DFT results

compound; space group; case; method; average volume per atom [Å^3/atom]; experiment
rutile-type OsO₂; -; P = 5 GPa; LDA; 10.0; OsO2 (P42/mnm) at ambient pressure: volume = 10.75 Å³/atom (diffraction)
Ta3Sb; Pm-3n; -; SCAN; 18.0; volume = 18.24 Å³/atom (diffraction)